## RuZrS4 (Cmmm), at 2.5 GPa
DFT-PBE results
density of states N(E) averaged over approximately E_F ± 0.2 eV: 0.592 states/eV per atom

## MgZn2O3 (Cm)
HSE06@PBE results
calculated E_gap: 3.19 eV
experiment: MgZn2O3 (alloy, P63mc): band gap 3.99 eV (film, optical transmission)